Nb3W2Mo4 (space group P-3m1) by r²SCAN → volume 16.4 Å³ per atom
Zr4AlN2 (space group Cmcm) by r²SCAN → volume 15.8 Å³ per atom
Cr1 Mn2 O6 (space group P-31m, No. 162) by r²SCAN → volume 9.1 Å³ per atom
ScAlO3 (space group R3c) by r²SCAN → volume 9.7 Å³ per atom [expt.: ScAlO3 (Pnma): volume = 9.30 Å³/atom (293 K, diffraction)]
ZnGa2GeN4 (space group Pmn21) by r2SCAN+rVV10 → volume 11.3 Å³ per atom
Ru7 Ta1 (space group P-6m2, No. 187) by r²SCAN → volume 14.0 Å³ per atom
C1 Hf1 N1 Zr1 (space group R3m, No. 160) by r²SCAN → volume 12.3 Å³ per atom
Be1 S4 Zn3 (space group P-43m, No. 215) by r²SCAN → volume 18.2 Å³ per atom
Ba2 F2 Fe2 O1 S2 (space group I4/mmm, No. 139) by r²SCAN → volume 18.0 Å³ per atom [expt.: volume = 18.03 Å³/atom (diffraction)]
Li1 Nb2 O5 (space group P-1, No. 2) by r2SCANh → volume 11.4 Å³ per atom
Al1 Bi1 Ge2 (space group I-42d, No. 122) by r2SCAN+rVV10 → volume 27.6 Å³ per atom
Ba2 F6 Zn1 (space group I4/mmm, No. 139) by r²SCAN → volume 15.1 Å³ per atom
Cu1 Fe1 Ir1 S4 (space group Imma, No. 74) by r²SCAN → volume 16.5 Å³ per atom
brown phase BaNd2CuO5 by r²SCAN → volume 14.6 Å³ per atom [expt.: volume = 14.52 Å³/atom (diffraction)]
KTeF5 (potassium pentafluorotellurate) (space group Pbcm, No. 57) by r2SCAN+rVV10 → volume 16.4 Å³ per atom [expt.: volume = 17.48 Å³/atom (diffraction)]
Ag1 F5 Na4 (space group Immm, No. 71) by r²SCAN → volume 12.8 Å³ per atom